| Formula | Symmetry | Case | Functional | Result | experiment |
|---|---|---|---|---|---|
| Li3LaBi2 | P-3m1, no. 164 | (01-12) surface | r2SCAN+rVV10 | surface energy 0.66 J/m² | - |
| BaSrCdTe3 | Pnma, no. 62 | - | r2SCAN+rVV10 | calculated band gap 1.96 eV | - |
| CaPt3O4 | Pm-3n | (110) surface | r2SCAN+rVV10 | surface energy 1.65 J/m² | - |
| GaSb doped to 10^19.65 cm⁻³ with beryllium and grown at 600 °C with the anion chemical potential a fraction 0.54 of the way from the anion-poor to the anion-rich limit | - | - | HSE (33% exact exchange) defect energies in mass action | log10 of the holes per cm³ 19.65; log10 of the compensating charge per cm³ 14.15; log10 of the solubility per cm³ 19.76; supersaturation -0.0474 eV | - |
| Li2Hf4Tc3 | I4/mmm, no. 139 | - | r2SCAN+rVV10 | net magnetic moment 0.00 μB per atom | - |
| Th5Sn3 | I4/mcm, no. 140 | - | GGA-PBE | density 10.27 g/cm³; energy above competing phases 62 meV/atom; cohesive energy 5.55 eV/atom; states at Fermi level 1.37 per eV per atom | - |
| Pd3ThTe4 | Pm-3n, no. 223 | - | r2SCAN+rVV10 | net magnetic moment 0.00 μB per atom | - |
| K3ZnH5 | I4/mcm | - | r2SCAN meta-GGA | volume 17.2 Å³ per atom | volume = 17.83 Å³/atom (diffraction) |
| LaRu3Si2 | P6/mmm | (11-21) surface | GGA-PBE | surface energy 1.61 J/m² | - |
| Sr3AlP3 | Pnma, no. 62 | - | r2SCAN meta-GGA | calculated band gap 1.09 eV | - |
| Ba2ThN2 | P-3m1, no. 164 | - | r2SCAN+rVV10 | density 6.83 g/cm³; energy above competing phases 58 meV/atom; cohesive energy 5.22 eV/atom; states at Fermi level 0.60 per eV per atom | - |
| Ca2SiS4 | Pnma, no. 62 | - | r2SCAN+U ΔSCF, scaled to measurement | estimated energy of Eu²⁺'s lowest 4f-5d absorption 2.27 eV | - |
| YSI | Pmmn | (001) surface | HSE06, with the vacuum from r2SCAN+rVV10 | ionisation energy by HSE06 at the most stable face 6.93 eV; electron affinity by HSE06 3.63 eV | - |
| Ba2ZnAsN | P4/mmm | (101) surface | r2SCAN+rVV10 | surface energy 0.49 J/m² | - |
| B19 MgCd | - | (100) surface | learned potential, on a structure that it relaxed and DFT didn't | adsorption energy of Cl by a learned potential, on a structure that it relaxed and DFT didn't -1.73 eV | - |
| ReOsSi3 | P-4c2 | - | r2SCAN meta-GGA | volume 14.3 Å³ per atom | - |
| InAs at −2% strain | - | - | HSE with spin-orbit coupling, exact exchange interpolated by composition | height of the lowest X or L valley 1.10 eV | - |
| BaZnBr4 | Pnna, no. 52 | - | r2SCAN meta-GGA | volume 33.5 Å³ per atom | - |
| Zn4SiPo6 | C222, no. 21 | - | r2SCAN+rVV10 | net magnetic moment 0.00 μB per atom | - |
| CsRbLi2O2 | C2/m, no. 12 | - | optB86b-vdW | net magnetic moment 0.00 μB per atom | - |
| LaRhGe | P4/nmm, no. 129 | (001) surface | r2SCAN meta-GGA | surface energy 0.42 J/m² | - |
| VCoSb | F-43m | - | r2SCAN meta-GGA | largest atomic moment 1.56 μB; magnetisation 0.24 T; size of the spin polarisation at Fermi level 100 % | saturation moment per atom = 0.06 μB (C1_b half-Heusler) |
| SrSnS2 | P2_1/c, no. 14 | - | r2SCAN+rVV10 | net magnetic moment 0.00 μB per atom | - |
| CeTaC2 | C2/m, no. 12 | - | r2SCAN meta-GGA | volume 14.3 Å³ per atom | - |
| CuSbF6 | R-3, no. 148 | - | r2SCAN, with faces that a learned potential relaxed and DFT didn't | formation energy of a 5 nm particle, from slabs that a learned potential relaxed and DFT didn't -2.162 eV per atom | - |
| Pd2B | Pnnm, no. 58 | (010) surface | r2SCAN+rVV10 | work function 4.58 eV | - |
| 1.3 µm of InP, doped to 1.5e16 cm⁻³ | - | - | GGA-PBEsol | energy above the binaries 0.0 meV per atom | - |
| Ba2Ce4Rh11 | P-3m1, no. 164 | - | GGA-PBE | volume 20.3 Å³ per atom | - |
| TlBF4 | Pnma | - | HSE06 hybrid DFT | calculated band gap 6.77 eV | - |
| Li3MgTaO5 | P-1, no. 2 | - | r2SCAN meta-GGA | volume 9.4 Å³ per atom | - |
| 20-µm-thick 3C-AlGaN2 drift layer with a doping concentration of 2.8 × 10¹⁶ cm⁻³ | - | - | GGA-PBEsol | energy above the binaries 16.0 meV per atom | - |
| LiRhF4 | P2_1/c, no. 14 | - | r2SCAN meta-GGA | net magnetic moment 0.00 μB per atom | - |